DFT results

[RPBE] ZrO2 (P42/nmc), (100) surface, 10.8 Å film: ionization potential (IP) = 5.67 eV
[PBEsol] triclinic Cd3Hg3Se2Te4 (P1), substitutional antimony on the selenium site (site 1 of 2), 1 in 4: substitutional energy = 1.55 eV
[AM05] rhombohedral NaBiO3 (R-3c): average volume per atom = 14.1 Å3/atom [measured: NaBiO3 (R-3): volume 14.31 Å³/atom (diffraction)]
[PET-OMAD-S (machine-learned potential)] trigonal NbMo2CN2 (P3m1): heat of formation = -0.64 eV per atom
[RPBE] tetragonal Cd4HgTe5 (I-4), (100) surface plane, 20.5 Å film: ionization potential (IP) = 4.87 eV
[PBEsol] rhombohedral GaAlO3 (R3m), (11-20) surface plane, 7.7 Å film: calculated electronic band gap = 2.14 eV [measured: GaAlO3 (alloy, R-3c): band gap 6.45 eV (film, XPS energy-loss onset)]
[r²SCAN] tetragonal In2WO6 (P42/mnm), (001) surface plane, 9.6 Å film: EA = 3.11 eV
[PET-OMat-S+D3(BJ) (machine-learned potential)] rhombohedral In3Ga2As3Sb2 (R3m): B0 = 51 GPa